Simulation summary

cubic germanium(II) telluride in Fm-3m, No. 225 by r2SCAN+rVV10 → volume per atom 26.2 Å3/atom [experiment: volume = 26.81 Å³/atom (diffraction)]